r²SCAN predicts that BiNbO4 (C2) has a volume of 15.5 Å³/atom. Experiment gives BiNbO4 (P-1) a volume of 13.55 Å³/atom (diffraction).
r²SCAN gives Au5H15K2Na3 (I4/mmm) a magnetic moment of 0.00 μB/atom.